Formula  Symmetry  Functional  Formation energy per atom [eV atom⁻¹]  observed
ordered Hf0.5Ti0.5S2  #10  r2SCAN+rVV10  -1.64  -
AlZr  #123  r²SCAN  -0.48  AlZr (Cmcm): formation enthalpy -106 kJ/mol (Knudsen effusion)
Na2Mn2VSe6  C2/m  r²SCAN  -0.98  -
FeNi3Ir2  P-1  r²SCAN  -0.03  -
AuInS2  #72  r2SCAN+rVV10  -0.48  -
Ge3Li2MnO8  #166  r2SCAN+U  -2.04  -
Sr3Ni2Ga3  C2/m  r²SCAN  -0.39  -
BaCuGa3  #63  r²SCAN  -0.39  -
molybdenum pentafluoride  #57  r2SCAN+U+rVV10  -2.61  MoF5 (monoclinic, C2/m): formation enthalpy -1387.4 kJ/mol (298 K)
K2PuHfSe4  P2/m  r2SCAN+rVV10  -1.65  -
BaCrPdAs2  I-4m2  r²SCAN  -0.81  -
Ca5Ga2Si  #140  r²SCAN  -0.45  -